First-principles data

crystal; symmetry; system; theory; remark; result; experiment
BaHF; F-43m, no. 216; -; LDA; -; volume per atom 19 Å³ per atom; -
Ca2OCl2; Cmmm; -; GGA-PBEsol; -; volume per atom 20 Å³ per atom; -
AgCuO4; Imma; -; GGA-PBE; -; net spin moment 0.0 Bohr magnetons per atom; -
hexagonal FeGe; P6/mmm, no. 191; ferromagnetic configuration; r²SCAN; doubtful: it includes the strain energy of another functional's geometry; formation enthalpy 0.0 eV atom⁻¹; -
Ga6P5As; R3, no. 146; -; SevenNet-0 (machine-learned potential); -; volume per atom 21 Å³ per atom; -
InAlPAs; R3m; -1.5% biaxial strain in the (0001) plane, other dimensions held; GGA-PBEsol; -; "mh* (harmonic average over directions) 0.166 m0; total energy per atom referenced to zero strain 5.825 meV atom⁻¹; average in-plane stress (tensile positive) -2.645 GPa"; -
SnNi3; Fm-3m, no. 225; -; PET-OMat-S (machine-learned potential); -; volume per atom 13 Å³ per atom; volume = 13.37 Å³/atom (diffraction)
tetragonal PbTiO3; P4mm; at 4 GPa; GGA-PBE; doubtful; εs 89; PbTiO3 (perovskite, P4mm) at ambient pressure: static permittivity = 200 (approximate value)